DFT results

| compound | symmetry | system | experimental value | method | remark | result |
|---|---|---|---|---|---|---|
| calcium tin telluride (Ca2SnTe3) | P-3m1 | (10-10) face, slab thickness = 11.6 Å | - | r2SCAN+SOC | - | electron affinity 2.66 eV |
| Au4In4Te3Se5 | P1 | - | - | LAK | doubtful: it includes the strain energy of another functional's geometry | energy of mixing from AuInTe2 and AuInSe2 in the I-42m structure 1.132 meV/atom |
| molybdenum dioxydichloride (MoO2Cl2) | Cc | isolated sheet, 1 monolayer | - | rVV10 | - | ionization potential 8.15 eV |
| aluminium antimonide (AlSb) | P42/mnm | (110) face, slab thickness = 13.3 Å | AlSb (F-43m): ionisation energy = 5.22 eV ((110) face) | HISS+SOC | - | ionization potential 5.53 eV |
| zirconium indium carbide (Zr2InC) | R-3m | neutral zirconium-on-indium antisite (Zr_In), 52-atom supercell | - | r2SCAN | - | mean outward shift of the defect site's first shell of neighbours -0.038 Å; largest shift of a host atom 0.105 Å |
| Pt2CuAl2 | P4/mbm | Ir substituting for Pt, 1 in 12 | - | HSE06 | doubtful: it includes the strain energy of another functional's geometry | substitution energy 0.34 eV |
| CsCl-type ruthenium monoaluminide | - | tantalum at the ruthenium position (Ta_Ru), on 1 of 16 sublattice sites | - | HISS | - | density of states within about 0.4 eV of the Fermi level 0.330 states/eV per atom |
| Nb2V2CN3 | P3m1 | (11-20) face, slab thickness = 5.8 Å | - | r2SCAN | - | mean distance to the nearest neighbour 2.007 Å; distance between the film's outermost nuclei 4.433 Å; shortest distance between two atoms 1.916 Å |